GGA-PBEsol run on NaCl-type LaP finished: mass per unit volume = 5.285 g/cm³, average nearest-neighbor distance ⟨dNN⟩ = 2.988 Å, cell parameter a = 5.977 Å, mean bond length between the P site and its 6 nearest neighbours = 2.988 Å [expt.: density = 5.22 g/cm³, a = 6.01 Å (rock-salt)]
GGA-PBE run on M-type YTaO4 finished: mass per unit volume = 7.362 g/cm³, average nearest-neighbor distance ⟨dNN⟩ = 1.976 Å, cell parameter a = 7.029 Å, unit-cell edge length b = 11.07 Å, lattice constant c = 5.095 Å, β (conventional cell) = 130.6 ° [expt.: b = 10.922 Å (powder X-ray diffraction, on the paper's own axes); YTaO4 (phase not stated): density = 7.5 g/cm³ (Nb-activated phosphor)]
GGA-PBE run on Ti4ZnPbC2 in P-6m2 finished: mass per unit volume = 6.817 g/cm³, average nearest-neighbor distance ⟨dNN⟩ = 2.341 Å, cell parameter a = 3.149 Å, lattice constant c = 13.85 Å, mean bond length between the Pb site and its 6 nearest neighbours = 3.048 Å
GGA-PBE run on Ni4AuCuSn2 in R-3m finished: mass per unit volume = 10.70 g/cm³, average nearest-neighbor distance ⟨dNN⟩ = 2.576 Å, cell parameter a = 4.303 Å, lattice constant c = 21.27 Å, mean bond length between the Au site and its 14 nearest neighbours = 2.851 Å